{"compound": "CaRhSn2", "space_group": "Cmcm", "method": "r2SCAN", "cell volume per atom [A^3/atom]": 22.2}
{"compound": "Na3Ti6NbO16 (sodium titanium niobium oxide)", "space_group": "P2_1/m", "method": "r2SCAN+rVV10", "cell volume per atom [A^3/atom]": 13.3}
{"compound": "LaZn3 intermetallic", "space_group": "Cmcm", "method": "PBE", "cell volume per atom [A^3/atom]": 21.5}
{"compound": "cubic Rb2GeF6", "method": "r2SCAN+rVV10", "cell volume per atom [A^3/atom]": 16.4, "experiment": "Rb2GeF6 (P63mc): volume 16.35 Å³/atom (diffraction)"}
{"compound": "V2MoB6 (vanadium molybdenum boride)", "space_group": "R-3m", "method": "PBE", "cell volume per atom [A^3/atom]": 8.3}
{"compound": "CsAu3Te2 (cesium gold telluride)", "space_group": "P-3m1", "method": "r2SCAN", "cell volume per atom [A^3/atom]": 35.8}
{"compound": "TiMn4ZnGa2 intermetallic", "space_group": "I4_1/amd", "method": "PBEsol", "cell volume per atom [A^3/atom]": 12.5}
{"compound": "CaPb2TeO6", "space_group": "R-3", "method": "HSE06", "cell volume per atom [A^3/atom]": 14.4}
{"compound": "AuCu3-type UGe3", "method": "PBE", "cell volume per atom [A^3/atom]": 18.6, "experiment": "volume 18.60 Å³/atom (diffraction)"}
{"compound": "alpha-LiBO2", "method": "r2SCAN+rVV10", "cell volume per atom [A^3/atom]": 8.9, "experiment": "volume 9.26 Å³/atom (diffraction)"}
{"compound": "SeO2", "space_group": "Cccm", "method": "r2SCAN+rVV10", "cell volume per atom [A^3/atom]": 17.3, "experiment": "SeO2 (P42/mbc): volume 14.75 Å³/atom (286 K, diffraction)"}
{"compound": "Sc2(SO4)3", "space_group": "R32", "method": "PBE", "cell volume per atom [A^3/atom]": 15.4, "experiment": "Sc2(SO4)3 (R-3c): volume 14.46 Å³/atom (diffraction)"}